crystal & symmetry & system & lab value & functional & remark & result \\
\hline
Cr2 Mn1 Se6 Si1 & R3, No. 146 & - & - & GGA-PBEsol & - & formation energy -0.37 eV per atom \\
S (sulphur) & P2$_1$/c, No. 14 & at 2 GPa & - & vdW-DF & - & electron effective mass 1.26 electron masses \\
CSe2 & P42/mnm & - & - & r²SCAN-L & doubtful & hole mass (harmonic mean over directions) 1.063 m_e \\
Cs2PbF2Br4 & C2/m & - & - & r2SCAN meta-GGA & - & electron effective mass 0.69 electron masses \\
ordered LaPdAl$_{0.5}$In$_{0.5}$Ga$_2$ & Pmm2, No. 25 & - & - & GGA-PBEsol & - & bulk modulus 89 GPa \\
Ti2 W7 & P$\bar{3}$m1, No. 164 & +1.2% uniaxial strain along [1-100] & - & PBEsol+DMFT & - & calculated band gap 0.00 eV \\
CrAsS4 & C2/m & started as C2/m (form 1) & - & r²SCAN+rVV10 & - & lattice constant a 11.29 Å; lattice constant b 7.264 Å; lattice constant c 6.141 Å; density 3.365 g/cm³; mean distance to the nearest neighbour 2.215 Å; β of the conventional cell 90.92 ° \\
NaAg2AlF6 & Fm-3m & at 6 GPa & - & r2SCAN meta-GGA & - & electron effective mass 0.48 electron masses \\
Ge1 In1 Sb1 & R3m, No. 160 & - & - & PET-OMAD-S (machine-learned potential) & - & bulk modulus 41 GPa \\
Co1 Nb1 & Pm$\bar{3}$m, No. 221 & - & - & GGA-PBEsol & - & volume 14.1 Å³ per atom \\
ReNiSn & P-43m & at 20 GPa & - & MS0 & - & magnetic moment 0.10 μB per atom \\
Hf2Zr4FeSn2 & Amm2 & - & - & r2SCAN meta-GGA & - & elastic Debye temperature 311.3 K \\
Cu1 Sc1 Ti1 & Cmmm, No. 65 & - & - & GGA-PBEsol & without LO-TO splitting & highest zone-center phonon 256 cm⁻¹ \\
Al1 Fe1 Sn1 & I4mm, No. 107 & - & - & GGA-PBEsol & - & volume 15.3 Å³ per atom \\
As2 Ca1 Li4 & R$\bar{3}$m, No. 166 & - & - & RPA@r²SCAN & doubtful: it includes the strain energy of another functional's geometry & formation energy -0.97 eV per atom \\
Bi2 Cl1 O4 Sm1 & P4/mmm, No. 123 & - & - & r2SCAN meta-GGA & doubtful: the cell isn't fully relaxed & formation energy -2.10 eV per atom \\
In3Al2P5 & R3m & -3% biaxial strain in the (11-20) plane, other dimensions held & In3Al2P5 (alloy, P63mc): band gap 2.23 eV (nanostructure, 300 K, photoluminescence) & HSE06 hybrid DFT & - & calculated smallest direct gap 2.264 eV \\
NiO (nickel monoxide) & I4/mmm, No. 139 & spins parallel & - & HSE06 hybrid DFT & - & magnetic moment 0.99 μB per atom \\
C3 Ge6 Si5 & Cm, No. 8 & +2% uniaxial strain along [001] & - & SevenNet-0 (machine-learned potential) & doubtful: it relaxed to a cell whose proportions differ from the given one's by over 8% & volume 16.7 Å³ per atom \\
As1 Sc2 Te1 & R$\bar{3}$m, No. 166 & +1% uniaxial strain along [11-20] & - & BEEF-vdW & - & calculated band gap 0.00 eV \\
pyrochlore Lu$_2$V$_2$O$_7$ & Fd$\bar{3}$m, No. 227 & spins ferromagnetic & - & r2SCAN meta-GGA & - & volume 11.1 Å³ per atom \\
Ca2CoRh3 & R-3m & - & - & GGA-PBEsol & - & formation energy -0.28 eV per atom \\
Al1 Cu2 Ti1 & Fm$\bar{3}$m, No. 225 & - & - & GAM & - & density of states within about 0.2 eV of the Fermi level 0.452 states/eV per atom; mean Fermi velocity 4.634 10⁵ m/s \\
ordered Hg$_{0.375}$Zn$_{0.625}$S$_{0.75}$Se$_{0.25}$ & P3m1, No. 156 & +0.8% biaxial strain in the (0001) plane & - & r2SCAN meta-GGA & - & strain normal to the (0001) plane -0.577 % \\